Calculated properties

formula, symmetry, system, theory, remark, result, experiment
rhombohedral Ge₄P₇N, "R3, No. 146", -, r2SCAN, -, density of electronic states g(E) within roughly 0.4 eV on either side of the Fermi level 0.226 states/eV per atom, -
Cu3AsS4, Pmn21, "Te substituting for S (site 2 of 3), 1 in 16", HSEsol+SOC, doubtful, calculated largest spacing between adjacent energy levels near the Fermi level 1.006 eV, undoped Cu3AsS4 (Pmn21): band gap 1.24 eV
trigonal Ba₂MgSn₆(11-20) surface, "P-3m1, No. 164", 6.9 Å thick film, PBEsol, -, density of electronic states g(E) within roughly 0.2 eV on either side of the Fermi level 0.628 states/eV per atom, -
rhombohedral ScZn₃GaO₆, "R3m, No. 160", -, HSE06, -, lattice parameter along the a axis 3.262 Å; lattice constant c 41.29 Å, -
orthorhombic WRhAl₂, "Cmmm, No. 65", -, PBEsol, -, bulk modulus B 205 GPa, -
monoclinic In₅As₂Sb₃, "C2/m, No. 12", "neutral In self-interstitial (Inᵢ), calculated in a cell of 30 atoms", r2SCAN-L, -, density of electronic states g(E) within roughly 0.4 eV on either side of the Fermi level 0.447 states/eV per atom, -
AlB2-type NbB₂, "P6/mmm, No. 191", "Ba substitutional on Nb (Ba_Nb), substitution level 1/8", PBEsol, -, density of electronic states g(E) within roughly 0.4 eV on either side of the Fermi level 0.324 states/eV per atom, -
rhombohedral SrLa₂ZrO₆, "R3, No. 146", -, DD-RSH-CAM, -, calculated band-gap energy 6.78 eV, -
tetragonal Sr₄PdAu₇Sn₂Ge₆, "I-42m, No. 121", -, SG4, doubtful: it includes the strain energy of another functional's geometry, E_f -0.56 eV per atom, -
monoclinic YScAlInN₄, "P2/m, No. 10", "neutral Sc antisite on the Al site (Sc_Al), 32-atom supercell, elemental reference states", WC, doubtful: it includes the strain energy of another functional's geometry, E_form -1.85 eV, -
tetragonal CaCo₂Si₂(100) surface, "I4/mmm, No. 139", 11.5 Å thick film, PBEsol, -, average nearest-neighbour interatomic distance 2.374 Å; distance between the top and bottom atomic planes of the slab 9.821 Å; separation of the closest pair of atoms 2.186 Å, -
rhombohedral MgAg₃Ga₃, "R-3, No. 148", -, PET-OMat-S (machine-learned potential), -, lowest optical phonon frequency at Γ (imaginary shown as negative) 34.91 cm⁻¹, -
tetragonal Y₃NbRu₄, "P4/mmm, No. 123", -, r2SCAN, -, density of electronic states g(E) within roughly 0.4 eV on either side of the Fermi level 0.477 states/eV per atom, -
InSe, -, "(001) film, about 9 Å thick, with Pb for the outermost In", rMS-RPBEl, -, density of electronic states g(E) within roughly 0.2 eV on either side of the Fermi level 0.243 states/eV per atom, -
orthorhombic ScIn₃Cr₂O₁₂, "Amm2, No. 38", -, HSE06, doubtful: it includes the strain energy of another functional's geometry, mixing enthalpy with respect to I-42m In₂CrO₆ and I-42m Sc₂CrO₆ 6.937 meV per atom, -
trigonal CoSeS, "P3m1, No. 156", "2D form, thickness of 3 layers", LDA, -, density of electronic states g(E) within roughly 0.2 eV on either side of the Fermi level 0.675 states/eV per atom, -
tetragonal Ag₃Cu(100) surface, "P4/nmm, No. 129", 5.7 Å thick film, HSE06, -, vacuum work function 4.09 eV, -
monoclinic PdCoNiAuIn₆, "Pm, No. 6", -, SCAN, -, density of electronic states g(E) within roughly 0.4 eV on either side of the Fermi level 0.350 states/eV per atom, -
orthorhombic PtSnTe(100) surface, "Pca2₁, No. 29", 13.0 Å thick film, r2SCAN+SOC, -, density of electronic states g(E) within roughly 0.2 eV on either side of the Fermi level 0.344 states/eV per atom, -
monoclinic Ni₄Fe₄CoPd₅, "Pm, No. 6", -, EAM (force field), -, aggregate shear-wave velocity V_S 2.287 km/s; θ_D^el 328.1 K, -
triclinic Ga₅PAs₂Sb₂, "P1, No. 1", "neutral interstitial Li atom (Liᵢ), calculated in a cell of 30 atoms", HSE06, -, calculated largest spacing between adjacent energy levels near the Fermi level 0.902 eV; calculated ε(lowest unoccupied) − ε(highest occupied) 0.000 eV, -
cubic ScWF₆, "Fm-3m, No. 225", "neutral interstitial Li atom (Liᵢ), 32-atom supercell, elemental reference states", r2SCAN, -, E_form 0.38 eV, -
tetragonal MgRhCu₂, "P4/mmm, No. 123", "neutral vacancy on the Mg sublattice (V_Mg), 32-atom supercell, elemental reference states", HSE06, doubtful: it includes the strain energy of another functional's geometry, E_form 2.88 eV, -
hexagonal Y₂PtSi₃, "P6/mmm, No. 191", "Al substitutional on Pt (Al_Pt), substitution level 1/4", r2SCAN+SOC, -, density of electronic states g(E) within roughly 0.4 eV on either side of the Fermi level 0.287 states/eV per atom, -
Ti2Pt2S3Se5, Pm, "neutral Pt vacancy (site 2 of 2), 24-atom cell, from the pure elements", HSE06+D3(BJ), doubtful: it includes the strain energy of another functional's geometry, E_form 4.55 eV, -
AlSnO3, P-31m, -, HSE06, -, calculated largest spacing between adjacent energy levels near the Fermi level 3.486 eV; calculated ε(lowest unoccupied) − ε(highest occupied) 3.486 eV, -
trigonal Ru₂Co₇Cu₇, "P3m1, No. 156", "Fe substitutional on Co (Fe_Co) (site 6 of 7), 14.3% Fe doping", r2SCAN, -, density of electronic states g(E) within roughly 0.4 eV on either side of the Fermi level 0.642 states/eV per atom; spin polarisation near the Fermi level -37.43 %; net μ_spin per cell 13.47 μ_B; largest atomic spin magnetic moment 2.932 μ_B, -
tetragonal AgCuCdSnSe₄, "I-4, No. 82", "S substitutional on Se (S_Se), substitution level 1/20", r2SCAN+rVV10, -, energy of substitution -0.24 eV, -
monoclinic WO₃, "P2₁/c, No. 14", "Zr substitutional on W (Zr_W) (site 2 of 2), substitution level 1/8", HSE06, "doubtful: the moment doesn't fit the electron count, so bands are partly filled on this k-mesh", calculated largest spacing between adjacent energy levels near the Fermi level 2.091 eV; calculated ε(lowest unoccupied) − ε(highest occupied) 0.000 eV; net μ_spin per cell 1 μ_B; largest atomic spin magnetic moment 0.345 μ_B, undoped WO3 (P21/c): band gap 2.6 eV (bulk)
monoclinic Cd₃ZnTe₄, "Pm, No. 6", "neutral vacancy on the Cd sublattice (V_Cd) (site 1 of 3), calculated in a cell of 32 atoms", PBEsol, "doubtful: the moment doesn't fit the electron count, so bands are partly filled on this k-mesh", net μ_spin per cell 0.748 μ_B; largest atomic spin magnetic moment 0.102 μ_B, -
1T-TaTe₂, "P-3m1, No. 164", "2D form, thickness of 4 layers", rVV10, -, vacuum work function 4.56 eV, -
rhombohedral Sr₃Lu₄O₉, "R3, No. 146", "neutral vacancy on the Lu sublattice (V_Lu) (site 4 of 4), 32-atom supercell, elemental reference states", r2SCAN+D3(BJ)-ATM, -, E_form 13.05 eV, -